Calculated properties

titanium nitride Ti6N in P-31m by HSE06 → average volume per atom 15 Å^3/atom
scandium aluminum nitride ScAlN2 in Pmmn by PBEsol → average volume per atom 10 Å^3/atom
Cu2ZnGeSeSTe2 in Cm by HISS → average volume per atom 24 Å^3/atom
CdMg3S2Te2 in Pm by PET-MAD-S 1.6 (machine-learned potential) → average volume per atom 28 Å^3/atom
SnSiO4 in I-4 by r²SCAN → average volume per atom 18 Å^3/atom
MgZn2O3 in P-3m1 by rigid-ion Morse (force field) → average volume per atom 9 Å^3/atom
Rb4GaBr5 in I4 by r²SCAN → average volume per atom 40 Å^3/atom
lanthanum lutetium vanadium oxide LaLuV2O8 in I-4m2 by PBEsol → average volume per atom 14 Å^3/atom
tin zinc selenide SnZn4Se5 in I-4 by HSE06 → average volume per atom 26 Å^3/atom
GeO2 in Pna21, +0.5% uniaxial strain along [100] by r²SCAN → average volume per atom 15 Å^3/atom [measured: unstrained GeO2 (P42/mnm): volume 9.26 Å³/atom (diffraction)]
Na6Al2As3P in Cm by r²SCAN → average volume per atom 24 Å^3/atom
MgScCu2 in Fm-3m, +2% biaxial strain in the (111) plane by PBEsol → average volume per atom 16 Å^3/atom